Calculated properties

HSE06 hybrid DFT run on InGaSnO5 (P2/m), -4.5% biaxial strain in the (001) plane finished: theoretical E_g^dir = 3.136 eV
HSE06 hybrid DFT run on ordered Ge0.5Si0.5O2 (Cmmm) finished: theoretical E_g^dir = 5.123 eV
r2SCAN meta-GGA run on BiScSeTe2, sheet, +1.2% uniaxial strain along a shortest lattice vector finished: theoretical E_g^dir = 1.002 eV
GGA-PBEsol run on ScTaO4 (Cmc21), at 5 GPa finished: theoretical E_g^dir = 3.761 eV
HSE06@PBE run on orthorhombic SnF2 finished: theoretical E_g^dir = 4.815 eV
MS2 run on TiGeO4 (Cmmm), on the lattice of SnGeO4 finished: theoretical E_g^dir = 1.155 eV
HSE06@PBE run on Bi3SbSTe5 (P1), +0.75% shear strain between [010] and [100] finished: theoretical E_g^dir = 0.608 eV
r2SCAN meta-GGA run on Pb2ZrTiO6 (P4/mmm) finished: theoretical E_g^dir = 1.981 eV
AM05 run on GaAl2BN4 (Pm) finished: theoretical E_g^dir = 3.268 eV
GGA-PBEsol run on ordered Sc0.5Al0.5N (P4/mmm) finished: theoretical E_g^dir = 0.603 eV
r2SCAN meta-GGA run on La2Se2HI (Pmm2), +2% biaxial strain in the (100) plane finished: theoretical E_g^dir = 0.822 eV
HSE06 hybrid DFT run on NaCl-type CdS finished: theoretical E_g^dir = 2.833 eV [lab value: CdS (P63mc): band gap 2.5 eV]
PBE0 run on Sc2PbS4 (Pnma), +2.4% biaxial strain in the (001) plane, other dimensions held finished: theoretical E_g^dir = 3.404 eV
HSE06 hybrid DFT run on ordered SnS0.125Se0.875 (Pm) finished: theoretical E_g^dir = 1.074 eV
HSE06@PBE run on hexagonal Na3Sb (P63/mmc), +0.8% biaxial strain in the (0001) plane finished: theoretical E_g^dir = 1.004 eV [lab value: unstrained Na3Sb (α, P63/mmc): band gap 1.1 eV]
B3LYP run on InAl3N4 (Cm) finished: theoretical E_g^dir = 4.013 eV
DFT-LDA run on rocksalt AlN finished: theoretical E_g^dir = 5.757 eV [lab value: AlN (F-43m): smallest direct gap 5.93 eV (film, spectroscopic ellipsometry)]
DFT-LDA run on zircon-type YAsO4 (I41/amd), +1.6% uniaxial strain along [100] finished: theoretical E_g^dir = 3.533 eV
HSE06@PBE run on SiO2 (P6322) finished: theoretical E_g^dir = 7.286 eV [lab value: SiO2 (P42/mnm): optical gap 8.75 eV (single crystal, 290 K, optical absorption threshold)]
HSE06@PBE run on W2Mo2S7Se (P3m1) finished: theoretical E_g^dir = 1.633 eV
HSE06@PBE run on HfZr2O6 (P-3m1) finished: theoretical E_g^dir = 5.543 eV
LAK run on In4PAs3 (R3m) finished: theoretical E_g^dir = 0.444 eV
GW (G₀W₀@PBE) run on cubic perovskite CaHfO3 (Pm-3m) finished: theoretical E_g^dir = 5.534 eV
HSE06@PBE run on Ga5P4As (Imm2), on the lattice of Al5P4As finished: theoretical E_g^dir = 2.084 eV [lab value: GaP0.8As0.2 (alloy, F-43m): smallest direct gap 2.44 eV (polycrystal, 1e+17 carriers per cm³, 300 K, electroreflectance)]